DFT results

Zr2OsCu [No. 123], uniaxially strained by -0.8% along [110] / DFT (PBE) / calculated electronic band gap 0.00 eV
InAlO3 [No. 161], uniaxially strained by +0.75% along [1-100] / DFT-LDA / calculated electronic band gap 2.37 eV
Ba2TiSnO6 [No. 123] / HSEsol / calculated electronic band gap 3.95 eV
PbZnTe2 [No. 186] / HSE06@PBE / calculated electronic band gap 0.97 eV
PdTe2 [No. 205], under 4 GPa / DFT (PBE) / calculated electronic band gap 0.00 eV; vs experiment: PdTe2 (P-3m1) at ambient pressure: band gap 0 eV (a metal, no gap)
InAlB2N4 [No. 156] / GW (G0W0 from PBE) / calculated electronic band gap 1.83 eV
Rb2NiF6 [No. 225] / r2SCAN meta-GGA / calculated electronic band gap 2.59 eV
InGa5As3Sb3 [Cm], +6.75% shear strain between [100] and [010] / PBEsol+D3 / calculated electronic band gap 0.00 eV
WSSe [P-3m1], -1.2% biaxial strain in the (0001) plane / GW (G0W0 from PBE) (remark: doubtful) / calculated electronic band gap 1.38 eV; vs experiment: WSSe (P3m1): optical gap 1.84 eV (film, 1 layer, photoluminescence band centre)
BaCaHf2O6 [Pmm2], at 6 GPa / DFT (PBE) / calculated electronic band gap 3.79 eV
ScTaO4 [No. 36], under 15 GPa / SCAN / calculated electronic band gap 4.21 eV
Li2HfWO6 [No. 5], uniaxially strained by +1.6% along [001] / HSE06@PBE / calculated electronic band gap 5.31 eV
BAlAsSb [No. 160] / HSE06@PBE / calculated electronic band gap 1.26 eV
Ga5AlP6 [No. 8], -2% (001) biaxial strain / PBE0@PBE / calculated electronic band gap 2.69 eV
Na2MgCd [No. 194] / DFT (PBEsol) / calculated electronic band gap 0.00 eV
Na3NbO8 [No. 121] / DFT (PBEsol) / calculated electronic band gap 2.75 eV
Ag2I3 [R-3c], at 2 GPa / GFN1-xTB (tight binding) / calculated electronic band gap 0.00 eV
CdZn2SSe2 [No. 8], uniaxially strained by +1% along [100] / mBJ / calculated electronic band gap 2.36 eV
ZnSiSe3, sheet / revPBE / calculated electronic band gap 0.00 eV
InGa2Al3N6 [No. 8], uniaxially strained by +0.5% along [001] / HSE06@PBE / calculated electronic band gap 3.20 eV
PbTiO3 [No. 160] / GW (G0W0 from PBE) / calculated electronic band gap 3.63 eV
Ta2CN [Pmmm] / DFT (PBE) / calculated electronic band gap 0.00 eV
LiYZr2O6 [Amm2] / PBE0@PBE / calculated electronic band gap 5.74 eV
Ga2O3 [R-3] / HSE06@PBE / calculated electronic band gap 4.38 eV; vs experiment: Ga2O3 (C2/m): band gap 4.9 eV (direct)